Simulation summary

SiGe (R-3m) (+3% biaxial strain in the (11-20) plane) was studied in WC, where its E_strained − E_unstrained equals 20.88 meV atom⁻¹ and its average in-plane normal stress (+ tensile, − compressive) equals 4.900 GPa.

the bismuth tin phosphide Bi₂Sn₃P₆ (R3m) (on the lattice of Bi2Sn3As6) was studied in DFT-r2SCAN, where its average nearest-neighbour interatomic distance equals 2.728 Å and its P-site bond distance averaged over the first neighbor shell equals 2.832 Å.

As measured, unstrained NbAs2 (monoclinic, C2/m) has a highest zone-centre phonon of 300 cm⁻¹ (single crystal, 10 K, polarized Raman scattering). Within DFT-r2SCAN, NbAs₂ (niobium diarsenide) (C2/m) (+1.5% biaxial strain in the (001) plane, other dimensions held) (remark: without LO-TO splitting) is found to have a maximum zone-center phonon frequency (no LO-TO splitting) of 276 cm^-1.

AlSe (aluminum monoselenide) (P6₃/mmc) was studied in HSE06+D3(BJ), where its density of states N(E) averaged over approximately E_F ± 0.2 eV equals 0.413 states/eV per atom, its average Fermi velocity equals 6.968 10⁵ m/s and its relative energy vs. the R3m polymorph equals 467.3 meV atom⁻¹.

Within DFT-r2SCAN, the beryllium cadmium zinc telluride BeCd₂Zn₂Te₅ (R3m) (remark: doubtful: two programs disagree under PBEsol) is found to have a lattice parameter c of 54.30 Å.

Within mBEEF, the potassium lithium palladium chloride KLiPdCl₆ (P312) (remark: doubtful) is found to have an effective mass of electrons of 4.31 mₑ.

the barium strontium oxide BaSrO₄ (Pmmn) (2 + 2 superlattice) was studied in DFT-PBEsol, where its computed E_g equals 1.93 eV.

the cadmium magnesium oxide Cd₂Mg₅O₇ (R3m) was studied in DFT-PBEsol (remark: doubtful), where its ε_∞ (isotropic average) equals 3.913 and its zero-frequency electronic refractive index (directional average) equals 1.978.